Calculated properties

* YbNi2SiGe in I4mm: r2SCAN meta-GGA DOS near E_F (about ±0.2 eV) 0.588 states/eV per atom
* YZrCl₂, ultrathin sheet, biaxially strained in plane by +1.2%: PET-MAD-S 1.6 (machine-learned potential) softest optical mode frequency at q = 0 (negative if unstable) 70.12 cm⁻¹
* KSr₂AsCl₂ in P6̄m2, no. 187: DFT (PBEsol) ρ_calc 3.229 g/cm^3, mean NN distance 3.100 Å, a-axis lattice constant 4.322 Å, lattice parameter c 11.45 Å, average nearest-neighbor distance at the 6-coordinate Cl site 3.198 Å
* Pb₂HfSnO₆ in P4/mmm, no. 123: B3LYP calculated E_gap 4.11 eV
* CrWN₂ in P6̄m2, no. 187: SCAN total magnetic moment per atom 0.43 μ_B/atom
* TiWRuCu in P4mm, no. 99: LDA (VWN) DOS near E_F (about ±0.2 eV) 0.726 states/eV per atom, ⟨v_F⟩ 3.227 10⁵ m/s
* anatase TiO₂ in I4₁/amd, no. 141, (001) biaxial strain, ε = +1.5%: DFT (PBEsol) calculated minimum direct energy gap 2.333 eV; vs measured: unstrained TiO2 (anatase, I41/amd): smallest direct gap 3.5 eV
* TiCuAl₂ in Cmmm, no. 65, in the TiTaAl₂ lattice: DFT (PBEsol) mean NN distance 2.798 Å, average nearest-neighbor distance at the 12-coordinate Cu site 2.832 Å
* berndtite (SnS₂) in P3̄m1, no. 164: PBE+D3(BJ) softest optical mode frequency at q = 0 (negative if unstable) 201.3 cm⁻¹, direction-averaged optical dielectric constant 8.116; vs measured: electronic permittivity 5.7 (along c)
* fluorite-type MgF₂, at 4 GPa: r2SCAN meta-GGA volume 9.6 A^3/atom; vs measured: MgF2 (P42/mnm) at ambient pressure: volume 10.73 Å³/atom (diffraction)
* Ga₂SiO₅ in Pnma, no. 62, -3% equibiaxial strain in (010), other strain components zero: DFT (PBE) calculated minimum direct energy gap 3.731 eV
* ordered Ge₂.₅Si₀.₅N₄ in R3̄m, no. 166, -3.6% axial strain along [11̄00] at fixed cross-section: rSCAN calculated E_gap 2.46 eV